DFT results

Q: What does LDA give for the (100) facet of Au5Hf [No. 12] (slab thickness = 13.2 Å)?
A: The density of states N(E) averaged over approximately E_F ± 0.2 eV is 0.457 states/eV per atom.

Task: estimate the r²SCAN result for the (100) facet of GeNi5 [No. 12] (slab thickness = 3.7 Å).
Answer: electron work function 4.07 eV

Q: What does r²SCAN give for the (10-10) surface of La3AuGa3Ge2 [P-62m] (18.9 Å film)?
A: The electron work function is 2.48 eV.

Q: What does TASK give for C3N3V2Zr4 [No. 156]?
A: The density of states N(E) averaged over approximately E_F ± 0.4 eV is 0.332 states/eV per atom, the electron spin polarization in an energy window around E_F is 22.93 % and the maximum site-projected spin moment is 1.817 μ_B.

Q: What does r²SCAN give for Ba2Se8Ti3 [No. 12] (remark: doubtful)?
A: The orientationally averaged effective hole mass (harmonic average) is 0.496 m_e.

Task: estimate the r2SCAN-L result for neutral antisite Mg on the P sublattice (Mg_P) in MgP2Pd5Sr [No. 123] (36-atom supercell).
Answer: density of states N(E) averaged over approximately E_F ± 0.4 eV 0.355 states/eV per atom

Q: What does PBEsol give for the (010) facet of ordered In0.4Al0.6P0.6As0.4 [No. 8] (slab thickness = 4.0 Å)?
A: The computed smallest direct gap is 1.973 eV.

When undoped O3SnZn (R-3) is measured, the band gap is 3.7 eV (powder, optical absorption).
Task: estimate the DD-r2SCANH result for a Co atom occupying a Zn lattice site (Co_Zn) in ilmenite-type O3SnZn (on 1 of 8 sublattice sites) (remark: doubtful).
Answer: computed largest spacing between adjacent energy levels near the Fermi level 3.554 eV

Q: What does HSE06 give for Pd5Au2Te [I4/mmm] (remark: doubtful: it includes the strain energy of another functional's geometry)?
A: The formation energy from the elements is -0.28 eV atom⁻¹.

Task: estimate the r²SCAN result for a Ra atom occupying a Cs lattice site (Ra_Cs) in As2CdCs2Sr [No. 115] (on 1 of 8 sublattice sites).
Answer: lattice parameter along the a axis 5.035 Å, c 8.514 Å, mean distance between the dopant and its 13 nearest neighbours 3.956 Å and relative change in volume per atom 0.114 %

Task: estimate the r2SCAN+SOC result for Ir11PdTa4 [No. 38] (dopants close together).
Answer: density of states N(E) averaged over approximately E_F ± 0.4 eV 0.382 states/eV per atom

Q: What does r²SCAN give for the (101) facet of Al2CuNi3 [No. 123] (slab thickness = 8.2 Å)?
A: The mean distance to the closest neighbouring atom is 2.400 Å, the slab thickness d between the centres of the outermost atoms is 7.021 Å and the shortest interatomic distance is 2.312 Å.